Computed values

rock-salt GaN [Fm-3m] by GFN1-xTB (tight binding) → volume 11 Å3/atom [expt.: GaN (P63mc): volume = 11.52 Å³/atom (diffraction)]
ordered Al0.5Ga0.5P [P3m1] by PBEsol → volume 20 Å3/atom
CoFe6Ni [P4/mmm] by EAM (force field) → volume 12 Å3/atom
GeSi2N4 [Pm], -1.6% biaxial strain in the (100) plane by GFN1-xTB (tight binding) → volume 12 Å3/atom
HfO8Si2Sn [I-4m2] by PBEsol → volume 11 Å3/atom
BaCsMnO3 [Cmce] by PBE+U → volume 20 Å3/atom
Hf3N8Sn3 [R-3m] by PBEsol → volume 13 Å3/atom
LuO4Ta [Imm2] by PBEsol → volume 13 Å3/atom [expt.: LuO4Ta (P2/c): volume = 11.92 Å³/atom (diffraction)]
CsCl-type TiZn by SevenNet-0 (machine-learned potential) → volume 16 Å3/atom
Ca4Co3F14 [P-62m] by PBE+U → volume 12 Å3/atom
BiSb [P2_1/m], -1% axial strain in the [001] direction by PBE → volume 34 Å3/atom
CoNiRuSi6 [P3m1], biaxial ε∥ = -0.75%, (0001) plane by LDA → volume 13 Å3/atom
CdO3Si [C2/m] by SevenNet-l3i5 (machine-learned potential) → volume 11 Å3/atom [expt.: CdO3Si (P21/c): volume = 12.62 Å³/atom (293 K, diffraction)]
Ag2GePbTe4 [Ama2], biaxial ε∥ = -0.8%, (001) plane by AM05 → volume 31 Å3/atom
ordered Sn0.1Si0.4Ge0.5 [Cm], +4.5% axial strain in the [001] direction by PBE → volume 24 Å3/atom
Co4P4Tb3 [Pmmm] by PBE → volume 15 Å3/atom
ordered Ge0.25Si0.75O2 [Immm], biaxial ε∥ = +1.5%, (001) plane by PBEsol → volume 8 Å3/atom
GaO4V [Cmmm], 10 GPa by PBEsol → volume 9 Å3/atom
ordered PtGe0.125Si0.875 [Pm] by PBEsol → volume 15 Å3/atom
Mg2Se2TeZn [Immm] by PBEsol → volume 21 Å3/atom
ordered Hf0.5Ti0.5O2 [Pc] by MACE-MPA-0 (machine-learned potential) → volume 11 Å3/atom
O2Sn [P3_121] by r2SCAN → volume 17 Å3/atom [expt.: O2Sn (P42/mnm): volume = 11.91 Å³/atom (diffraction)]
Pb3SSnTe3 [P4/mmm], biaxial ε∥ = +0.5%, (001) plane by LDA → volume 30 Å3/atom
Al2O6SrTi [R32], 1.5 GPa by r2SCAN → volume 10 Å3/atom
N7Nb6Ti [R-3m] by PBEsol → volume 10 Å3/atom
GaInO3 [C2/m], at 6 GPa by PBE → volume 12 Å3/atom [expt.: GaInO3 (P63/mmc) at ambient pressure: volume = 11.42 Å³/atom (diffraction)]
AlFeLa2O6 [P4/mmm], 3 GPa by PET-OMat-S (machine-learned potential) → volume 11 Å3/atom
ordered Sn0.5Ge0.5O2 [I4_1md], biaxial ε∥ = -1.5%, (001) plane by revPBE+D3 → volume 11 Å3/atom
O5SnW [Pmn2_1] by MACE-MPA-0 (machine-learned potential) → volume 15 Å3/atom
Li2CrO3 [C2/m] by PET-OMat-S (machine-learned potential) (remark: not the ground state) → volume 9 Å3/atom
CoNiSi4 [P4/mmm] by r2SCAN → volume 13 Å3/atom
AsGa4N2P [I-42m], biaxial ε∥ = +1%, (110) plane by r2SCAN → volume 16 Å3/atom